{"compound": "Cd3ZnO4", "space_group": "Pm", "lab value": "Cd3ZnO4 (alloy, Fm-3m): optical gap = 2.8 eV", "method": "mBJ", "computed direct gap Eg,dir [eV]": 1.644}
{"compound": "NaICl2", "space_group": "C2/c", "system": "-1% biaxial strain in the (001) plane", "method": "MACE-MPA-0 (machine-learned potential)", "mean atomic volume [Å³ per atom]": 33.6}
{"compound": "MgCd2O3 (magnesium cadmium oxide)", "space_group": "P-3m1", "method": "HSE06", "computed band-gap energy [eV]": 2.03}
{"compound": "Mg3Hg2O5 (magnesium mercury oxide)", "space_group": "R-3m", "method": "r2SCAN", "computed band-gap energy [eV]": 0.73}
{"compound": "wolframite-type InVO4", "space_group": "P2/c", "lab value": "InVO4 (phase not stated): density = 4.61 g/cm³ (crystalline phase)", "method": "r2SCAN", "crystal density [g/cc]": 5.791, "average nearest-neighbour interatomic distance [Å]": 1.832, "lattice constant a [Å]": 4.738, "cell parameter along the b axis [Å]": 5.632, "c lattice constant [Å]": 4.942, "conventional unit cell angle β [°]": 92.14}
{"compound": "Ba2CuO3", "space_group": "Immm", "method": "mBEEF", "D(E) averaged from about 0.2 eV below to about 0.2 eV above EF [states/eV per atom]": 0.119}
{"compound": "Al3PAs2", "space_group": "P3m1", "method": "GFN1-xTB (tight binding)", "mean atomic volume [Å³ per atom]": 21.5}
{"compound": "ScZr4Al intermetallic", "space_group": "Cmmm", "method": "PBEsol", "crystal density [g/cc]": 5.720, "average nearest-neighbour interatomic distance [Å]": 3.059, "lattice constant a [Å]": 4.346, "cell parameter along the b axis [Å]": 13.55, "c lattice constant [Å]": 4.307, "average nearest-neighbor distance at the 12-coordinate Al site [Å]": 3.090}
{"compound": "TaCu2In intermetallic", "space_group": "Fm-3m", "method": "HSE06", "remark": "without LO-TO splitting", "highest phonon wavenumber at q = 0 (without LO–TO splitting) [cm-1]": 181}
{"compound": "Mo6SiAs", "space_group": "Pm-3", "method": "PBEsol+DMFT", "computed band-gap energy [eV]": 0.00}
{"compound": "wurtzite BP", "system": "-2.4% uniaxial strain along [0001]", "lab value": "unstrained BP (F-43m): refractive index = 3 (at 632.8 nm, 298 K, Brewster angle); unstrained BP (zinc-blende, F-43m): electronic permittivity = 8.2", "method": "r2SCAN", "min. optical phonon freq. at Γ (imag. as negative) [cm-1]": 216.8, "average high-frequency dielectric constant": 8.656, "long-wavelength index of refraction (isotropic average)": 2.942, "ne − no": 0.043}
{"compound": "LiBiS2", "space_group": "R-3m", "system": "+0.75% biaxial strain in the (0001) plane", "method": "r2SCAN", "mean atomic volume [Å³ per atom]": 21.6}